First-principles data

Crystal	Space group	System	Theory	Remark	Result	measured
PtPdAu2	P2/m	+1.5% uniaxial strain along [100]	EAM (force field)	-	energy difference ΔE with respect to the unstrained lattice 0.925 meV/atom; uniaxial normal stress (compression negative) 1.233 GPa	-
alpha-Sn	Fd3̄m, cubic	-	CHGNet 0.3.0 (machine-learned potential)	-	C11 38.18 GPa; C12 44.79 GPa; C44 -9.76 GPa	C11 = 69 GPa (inelastic neutron scattering), C12 = 29.3 GPa (gray tin, 300 K), C44 = 36.2 GPa (gray tin)
YTaO4	P-4m2	-	GW (G0W0@PBE)	-	calculated bandgap 3.80 eV	YTaO4 (phase not stated): optical gap = 5.0 eV (luminescence excitation spectrum)
cubic perovskite CaCsCl₃	-	-	DFT-PBE	-	frequency of the lowest Γ-point optical mode (negative values denote imaginary frequencies) 41.78 cm^-1	-
In₂PAs	P4̄m2, tetragonal	-	GW (G0W0@PBE)	-	calculated direct gap Eg,dir 0.604 eV	-
YAlO₃ (yttrium aluminum oxide)	Imma, orthorhombic	-2.25% uniaxial deformation along [100], cell otherwise fixed	DFT-PBEsol	-	effective mass of electrons 0.79 m_e	-
Cs₃Na₂Br₅ (cesium sodium bromide)	I4/mmm, tetragonal	-	DFT-PBE	doubtful	hole effective mass (harmonic mean over directions) 1.663 m_e	-
Mg₃GeO₄	Cmmm, orthorhombic	-	HSE06@PBE	-	calculated direct gap Eg,dir 3.361 eV	-
Ge₅Si₃	R3m, rhombohedral	+1.5% [0001] uniaxial strain	LAK	-	effective mass of electrons 0.17 m_e	-
HgAgAsTe₃	Cc, monoclinic	-	SevenNet-l3i5 (machine-learned potential)	-	Voigt–Reuss–Hill shear modulus 7.73 GPa; aggregate Young's modulus Y (VRH) 20.16 GPa; isotropic Poisson ratio (VRH) 0.305; longitudinal sound velocity vl (polycrystalline) 2.082 km/s; transverse wave speed cT in a polycrystalline solid 1.103 km/s; elastic-constant Debye temperature TD 114.0 K	-
Pd₃NiSi₈ (palladium nickel silicide)	Pmmm, orthorhombic	-	DFT-r2SCAN	doubtful: it includes the strain energy of another functional's geometry	ΔHf -0.18 eV/atom	-
InGaAlN₃ (indium gallium aluminum nitride)	Cm, monoclinic	strained +2.25% in shear between [001] and [010]	DFT-PBE	-	mean nearest-neighbour distance 1.957 Å; shortest center-to-vertex distance in the In coordination polyhedron 2.108 Å; longest In–neighbour distance in the first coordination sphere 2.176 Å	-
BaSrZr2O6	P4/mmm	-2.4% biaxial strain in the (110) plane, other dimensions held	MACE-MPA-0+D3(BJ) (machine-learned potential)	-	energy difference ΔE with respect to the unstrained lattice 21.22 meV/atom; direction-averaged in-plane stress σip (positive for tension) -10.09 GPa	-
Ge₃Si₇	R3m, rhombohedral	pressure: 3 GPa	DFT-PBE	-	a 3.885 Å; unit-cell edge length c 47.55 Å; mass density 3.322 g/cm3; mean nearest-neighbour distance 2.364 Å; shortest center-to-vertex distance in the Si coordination polyhedron 2.342 Å; longest Si–neighbour distance in the first coordination sphere 2.399 Å	-
Zn2Bi	I41/amd	-	PET-MAD-S 1.6 (machine-learned potential)	-	ΔHf 0.20 eV/atom	-
Al₃GaN₄ (aluminum gallium nitride)	Pm3̄m, cubic	pressure: 12 GPa	PET-OMat-S (machine-learned potential)	-	V/N 8.4 Å3/atom	-